Simulation summary

[DFT (r2SCAN)] CoB (space group Pnma): calculated band gap = 0.00 eV [expt.: band gap 0 eV (a metal, no gap)]
[r2SCAN+rVV10] wurtzite GaN (space group P63mc): mean atomic volume = 11.3 Å³ per atom [expt.: volume 11.52 Å³/atom (diffraction)]
[DFT (r2SCAN)] tetragonal Al2MgTe4(102) slab (space group I-4): γ_surf = 0.45 J m⁻²
[DFT (r2SCAN)] orthorhombic RuTiAs (space group Ima2) (remark: the magnetic order is undecided): largest local moment = 0.49 μB, saturation magnetization = 0.08 T, abs(P(EF)) = 0.00 %, E(lowest non-FM order) − E(FM) = 0.0 meV per magnetic atom
[r2SCAN+U] triclinic V2Ba2O7 (space group P-1): formation energy = -2.96 eV per atom
[DFT (r2SCAN)] hexagonal Ti4GaN3 (space group P6_3/mmc): bulk elastic modulus = 217 GPa
[r2SCAN+rVV10] monoclinic Tl3S2 (space group Pm): formation energy = -0.37 eV per atom
[DFT (r2SCAN)] monoclinic Zr3ScN4 (space group C2/m): calculated band gap = 0.00 eV
[r2SCAN+rVV10] trigonal Bi2Mg2Ca (space group P-3m1): ρ = 5.68 g/cm^3, decomposition energy (negative if stable) = -94 meV per atom, atomisation energy per atom = 2.88 eV per atom [expt.: density 5.8 g/cm³ (Al2CaSi2 type, direct density measurement)]
[a test of r2SCAN+U's magnetic order (no splitting calculated)] K2Ni3F8 (space group P21/c) (remark: not an altermagnet): mean AM spin splitting at the HSE06 level = 0.000 eV
[DFT (r2SCAN)] D019 Co3W: magnetization M = 0.00 Bohr magnetons per atom
[DFT (r2SCAN)] tetragonal RhNi2P (space group I-42m): mean atomic volume = 11.7 Å³ per atom
[r2SCAN+rVV10] orthorhombic ordered HgTe0.25S0.75 (space group Pmn2_1): mean atomic volume = 27.7 Å³ per atom
[spin-polarised G0W0@r2SCAN (with PBEsol+U's spin-orbit coupling added)] TiV2O4 (space group Fd-3m), start: r²SCAN: r2SCAN+G0W0 band gap with SOC = 1.35 eV, energy separation between spin-up and spin-down conduction band minima from single-shot GW on r2SCAN with SOC = 0.00 eV, E(lowest empty d) − E_CBM (G₀W₀/r²SCAN + SOC) = 0.00 eV
[DFT (PBEsol)] hexagonal Ga3Co2Ti3 (space group P6_3/mcm): formation energy = -0.40 eV per atom
[AFQMC on the volume (with the RPA's size correction)] monoclinic Ti2Sc2O7 (space group C2/m): bulk modulus K calculated with AFQMC = 136.1 GPa, AFQMC equilibrium volume = 13.02 Å³ per atom, AFQMC volume correction = -0.5 %